fluorite-type LuH2 (111) (Fm-3m), 11.6 Å film / DFT-PBE / surface energy γ 0.9 J/m²
GaAl2In3S6, atomically thin sheet / DFT-HSE06 (remark: doubtful) / E_vac − E_VBM 7.3 eV
spinel Ni2ZnO4 / DFT-PBEsol / lattice constant a 8.158 Å / calculated density 6.038 g/cm³ / average distance from each atom to its closest neighbor 1.939 Å / mean nearest-neighbour (NN) distance of zinc for a coordination number of 4 1.957 Å
Ge3SSeTe (Cm), Te_S[0] center, under -1.5% of biaxial strain in the (11-20) plane, 24-atom cell / DFT-PBE / mean radial displacement of the defect's first coordination shell (positive outward) 0.185 Å / largest displacement of a host atom 0.193 Å
ordered PbSn2S1.5Se1.5 (Pm), Sb_Sn center (site 2 of 4), 25% Sb / PW91 / calculated gap between the highest occupied and lowest unoccupied levels 0.000 eV
TaMoCN (P3m1) / DFT (LDA) (remark: doubtful: it includes the strain energy of another functional's geometry) / heat of formation -0.6 eV atom⁻¹
SiGe (C2/c), (001) surface, 9.6 Å film, hydrogen-capped / DFT-r2SCAN / slab thickness between the outermost non-H nuclei 9.273 Å / minimum pair distance r_min (H atoms omitted) 2.301 Å
SnGe (P3m1) / DFT-PBEsol / lattice constant a 4.324 Å / c-axis length 10.59 Å
MnLaSi (P4/nmm) / DFT-r2SCAN (remark: doubtful: it relaxed to a cell whose proportions differ from the given one's by over 8%) / near-Fermi-level density of states (DOS, window half-width ≈ 0.4 eV) 0.625 states/eV per atom / spin polarization around the Fermi energy -53.20 % / highest spin moment of any atom 2.490 μ_B [lab value: ordered moment 3.27 μB (powder, for Mn, 1.4 K, neutron diffraction)]
Fe3Re (0001) (P6_3/mmc), 10.0 Å film / DFT-PBEsol (remark: doubtful) / average distance from each atom to its closest neighbor 2.410 Å / height difference between the highest and lowest nuclei in the film 7.889 Å / separation of the closest pair of atoms 2.393 Å
NbTaMgO6 (100) (P-42_1m), 7.1 Å film / PET-OMAD-S (machine-learned potential) / surface energy γ 1.1 J/m²
ordered Ta0.5Nb0.5STe (P-6m2) / PBE+D3(BJ) / lattice constant a 3.373 Å / c-axis length 13.06 Å
KAu4Sn2 (I4/mcm) / PET-OMAD-S (machine-learned potential) / heat of formation -0.2 eV atom⁻¹
AlBN2 (P3m1) / PET-MAD-S 1.6+D3(BJ) (machine-learned potential) / mean atomic volume 8 Å³ per atom
β-Si3N4 (0001), 5.8 Å film / DFT-PBEsol / E_vac − E_VBM 6.2 eV
Sn2Li5 (0001) (R-3m), 19.8 Å film / DFT-PBE / near-Fermi-level density of states (DOS, window half-width ≈ 0.2 eV) 0.356 states/eV per atom
Zr2HfN3 (P-3m1), Zr_Hf[0] center, 24-atom cell / DFT-PBEsol / mean radial displacement of the defect's first coordination shell (positive outward) 0.034 Å / largest displacement of a host atom 0.034 Å
ordered BiSbS0.5TeSe1.5 (Cm) / PET-MAD-S 1.6+D3(BJ) (machine-learned potential) / G_VRH 17.64 GPa / Hill-averaged Young's modulus 44.74 GPa / maximum zone-centre phonon frequency ω_max of the modelled cell 194.8 cm⁻¹ / mixing enthalpy with respect to C2/m Bi2Sb2STe5 and C2/m Bi2Sb2SSe5 -10.30 meV per atom / Voigt-Reuss-Hill Poisson ratio ν_VRH 0.268 / polycrystalline longitudinal elastic wave velocity v_l 2.885 km s⁻¹
NiCoFe (100) (C2/m), 5.9 Å film / DFT-r2SCAN (remark: doubtful) / E_vac − E_F 4.9 eV
ZrMoPt4Si6 (Pm), neutral Pt vacancy (site 1 of 4), 24-atom cell, from the pure elements / DFT (LDA) (remark: doubtful: it includes the strain energy of another functional's geometry) / ΔE_f 3.2 eV
ordered AlP0.25As0.25Sb0.5 (Cm) / DFT-PBEsol / minimum optical phonon frequency ω_min at the Γ point (imaginary modes negative) 52.32 cm⁻¹
beta-HfNI, atomically thin sheet, 1 layer / DFT-PBE / calculated minimum direct band gap 2.195 eV
1T-TiSSe (P3m1), sheet, 1 layer / DFT-PBEsol / calculated E_g 0.0 eV
ordered WSe1.25Te0.75 (P1), Se_W[0] center (site 3 of 4), 24-atom cell, from the pure elements / rVV10 / ΔE_f 2.9 eV